crystal & symmetry & case & functional & result & measured \\
\hline
ZrAu$_3$ & Pmmn & - & DFT (r2SCAN) & cell length a 4.842 Å; b-axis length 6.130 Å; lattice parameter c 4.922 Å & a = 4.802 Å (polycrystal, X-ray Rietveld refinement, on the paper's own axes) \\
Ag2ZnCl4 & I-4 & - & DFT (r2SCAN) & cell length a 5.713 Å; lattice parameter c 10.96 Å & - \\
Ti$_3$TaNb$_3$C$_7$ & R3m & Cl-on-C substitution (site 5 of 7), 3.57% Cl-doped & DFT (r2SCAN) & cell length a 3.142 Å; lattice parameter c 53.87 Å; average bond length at the dopant site (6 nearest neighbors) 2.451 Å; ΔV$_{atom}$/V$_{atom}$ 1.764 % & - \\
Nb2CuC & P63/mmc & - & DFT (r2SCAN) & cell length a 3.130 Å; lattice parameter c 13.17 Å; density 7.769 g cm⁻³; mean nearest-neighbour distance 2.321 Å; minimum interatomic distance 2.177 Å & a = 3.153, c = 13.587 Å (powder, X-ray diffraction) \\
LiLaC2O6 & C2/c & - & DFT (r2SCAN) & cell length a 10.18 Å; b-axis length 7.872 Å; lattice parameter c 6.885 Å & - \\
AgAl & Fd-3m & Ge-on-Al substitution, on 1 of 16 sublattice sites & DFT (r2SCAN) & cell length a 8.093 Å; average bond length at the dopant site (12 nearest neighbors) 2.890 Å; ΔV$_{atom}$/V$_{atom}$ 0.595 % & - \\
TeO2 & Ima2 & N substituting for O (site 2 of 3), 1 in 32 & DFT-PBEsol & cell length a 6.908 Å; b-axis length 13.14 Å; lattice parameter c 4.282 Å; average bond length at the dopant site (2 nearest neighbors) 2.016 Å; ΔV$_{atom}$/V$_{atom}$ -1.016 % & - \\
Ti$_2$W$_2$AlC$_3$ & P6$_3$mc & Ta-on-Ti substitution (6-fold site), 6.25% Ta-doped & DFT (r2SCAN) & cell length a 3.038 Å; lattice parameter c 23.67 Å; average bond length at the dopant site (6 nearest neighbors) 2.187 Å; ΔV$_{atom}$/V$_{atom}$ 0.439 % & - \\